A neutral C monovacancy in rock-salt titanium carbide (titanium-rich, 32 atoms/cell) was studied in DFT (PBE) (remark: doubtful: it includes the strain energy of another functional's geometry), where its formation energy equals -0.99 eV.
Within DFT-LDA, Mo6CoIr intermetallic (Pm-3, cubic) is found to have a magnetic moment of 0.20 μB per atom.
Within DFT (PBE), the (0 0 1) facet of iron(II) sulfide (Pnma, orthorhombic) (slab thickness = 5.6 Å) (remark: doubtful) is found to have a mean distance to the nearest neighbour of 2.220 Å, a distance between the film's outermost nuclei of 4.599 Å and a shortest distance between two atoms of 2.165 Å.
The (11-20) surface of Ag2In (R3m) (7.6 Å film) was studied in DFT (r2SCAN), where its work function equals 4.13 eV.
ordered SnS0.25Se1.75 (Pm, monoclinic) was studied in PET-OMAD-S+D3(BJ) (machine-learned potential), where its shear modulus (Hill average) equals 20.74 GPa, its Young's modulus (Hill average) equals 54.16 GPa and its Poisson's ratio (Hill average) equals 0.305.
Within DFT (r2SCAN), In5GaAl2P6Sb2 (Fmm2, orthorhombic) is found to have an energy of mixing from Ga3AlP3Sb and In3AlP3Sb in the Pmm2 structure of 3.177 meV/atom.
The (1 1 0) facet of B1 indium nitride (slab thickness = 11.5 Å) was studied in DFT (PBE), where its density of states within about 0.2 eV of the Fermi level equals 0.186 states/eV per atom.
Au substituting for Mg in rutile MgF2 (P42/mnm) (under +1.5% of biaxial strain in the (001) plane, 1 in 8) was studied in DFT (r2SCAN), where its net spin moment of the cell equals 1 μB and its largest spin moment on one atom equals 0.639 μB.
Within DFT (PBEsol), a neutral P monovacancy in NbPS (Immm, orthorhombic) (30-atom supercell, referenced to the pure elements) is found to have a formation energy of 1.68 eV.
Substitutional Mo in bcc iron (site fraction 1/32) was studied in DFT (PBEsol) (remark: doubtful), where its substitution energy equals 0.06 eV.
The (010) surface of Si2N2O (Cmc21) (8.3 Å film) was studied in DFT (PBEsol), where its electron affinity equals 3.60 eV.
As measured, MoTe2 (P21/m) has a band gap of 0.01 eV (film, 1 layer, Arrhenius fit of resistance near charge neutrality). A sheet of MoTe2 (P21/m) (3 layers) was studied in DFT-LDA, where its calculated band gap equals 0.00 eV.